Computed values

Task: estimate the DFT (PBE) result for hexagonal W₂Ta₃Si₃ [P6₃/mcm].
Answer: average volume per atom 16 A^3/atom

Task: estimate the r2SCAN+U+rVV10 result for tetragonal FeSr₂O₄ [P4/nmm] (remark: the magnetic order is undecided).
Answer: maximum on-site magnetic moment 3.70 μ_B, μ_0M 0.00 T, magnitude of the spin polarisation P at the Fermi energy 0.0 % and energetic preference for ferromagnetism over the lowest-lying alternative ordering -1.7 meV per magnetic atom
When FeSr2O4 (I4/mmm) is measured, the ordered moment is 3.5 μB (for Fe, the largest in a cycloid that falls to 1.9 μB, at 1.8 K, by neutron diffraction, on a powder).

Task: estimate the hybrid DFT (HSE06) result for cubic Th₃Sb₄ [I-43d].
Answer: calculated lowest direct bandgap 0.58 eV

Q: What does r2SCAN+rVV10 give for KCdInSb2 [I-4m2]?
A: The average volume per atom is 32 A^3/atom.

Task: estimate the r2SCAN+U+rVV10 result for monoclinic Mn(HCO₃)₂ [P2₁/c].
Answer: calculated lowest direct bandgap 4.46 eV

Q: What does r2SCAN+rVV10 give for Cs2CuMnF6 [I4/mmm]?
A: The maximum on-site magnetic moment is 3.85 μ_B, the μ_0M is 0.30 T, the magnitude of the spin polarisation P at the Fermi energy is 100 % and the energetic preference for ferromagnetism over the lowest-lying alternative ordering is 28 meV per magnetic atom.

Task: estimate the r2SCAN+U result for AgMoF8 [P21].
Answer: heat of formation -2.2 eV/atom

Q: What does DFT (r2SCAN) give for orthorhombic AuNa₂O [Pnnm]?
A: The magnetization M is 0.0 μ_B/atom.

Task: estimate the G₀W₀@r2SCAN result for orthorhombic AlKSCl₂ [Ima2].
Answer: calculated smallest vertical QP gap minus fundamental QP gap (G₀W₀ without e–h interaction) 0.00 eV

Q: What does r2SCAN+rVV10 give for Bi8B27O36F9 [P1] (no spin)?
A: The average volume per atom is 13 A^3/atom.

Task: estimate the r2SCAN+rVV10 result for tetragonal AuAgCs₂Br₆ [I4/mmm].
Answer: calculated bandgap energy 0.4 eV

Q: What does r2SCAN+rVV10 give for triclinic MoWOBr₃Cl₄ [P1]?
A: The ρ is 3.98 g/cc, the formation energy with respect to competing phases is 22 meV per atom and the cohesion energy is 3.84 eV/atom.

Q: What does DFT (PBE) give for trigonal NiMoP₈ [P-31c]?
A: The ρ is 4.50 g/cc, the formation energy with respect to competing phases is 2 meV per atom, the cohesion energy is 4.20 eV/atom and the density of states at the Fermi level is 0.19 per eV per atom.

Q: What does r2SCAN with independent particles and HSE06's gap, where absorption reaches 1 per μm give for LaAl2(BO3)3 [P321] (gap: HSE06, wavelength: 589, thickness: 500) (remark: by direct transitions alone, 0.31 eV above the indirect gap)?
A: The absorption onset (α = 1 μm⁻¹) is 7.58 eV.

Q: What does r2SCAN+rVV10 give for a F interstitial in hexagonal Bi₂SnCa₃Ba₃ [P-62m]?
A: The binding energy E_b of one inserted F atom is 6.10 eV, the ΔV_rel(F_i) is 6.4 Å3 and the Δμ_tot of the cell upon incorporation of a single F atom is -0.99 μ_B.

Task: estimate the hybrid DFT (HSE06) result for Tl2CdSnTe4 [I-42m].
Answer: calculated lowest direct bandgap 1.09 eV

Task: estimate the DFT (r2SCAN) result for tetragonal MoNbTi [P4/nmm].
Answer: ρ 7.79 g/cc, formation energy with respect to competing phases -11 meV per atom, cohesion energy 5.66 eV/atom and density of states at the Fermi level 0.94 per eV per atom

Task: estimate the DFT (r2SCAN) result for cubic TaInSr₂O₆ [Fm-3m].
Answer: magnetization M 0.0 μ_B/atom

Q: What does DFT (r2SCAN) give for orthorhombic V₂Cl₅F [Fdd2]?
A: The heat of formation is -1.9 eV/atom.

Task: estimate the r2SCAN+rVV10, from the Fermi surface result for tetragonal Bi₂Hg₂Os₇Hf₉ [P4mm].
Answer: average Drude plasma frequency 3.21 eV

Task: estimate the DFT (r2SCAN) result for tetragonal Fe₂Pr₂O₃Se₂ [I4/mmm] (remark: 4f moments left out).
Answer: maximum on-site magnetic moment 3.20 μ_B, μ_0M 0.00 T and energetic preference for ferromagnetism over the lowest-lying alternative ordering -22 meV per magnetic atom

Task: estimate the r2SCAN+U result for monoclinic FeZnGe₂O₆ [C2/c].
Answer: maximum on-site magnetic moment 3.48 μ_B, μ_0M 0.00 T and energetic preference for ferromagnetism over the lowest-lying alternative ordering -2 meV per magnetic atom

Task: estimate the r2SCAN+rVV10 result for orthorhombic PbAuCs₃Ge₃ [Pmm2].
Answer: heat of formation -0.3 eV/atom

Task: estimate the HSE06+D3 result for trigonal Ag₅NaI₆ [P3m1].
Answer: heat of formation -0.4 eV/atom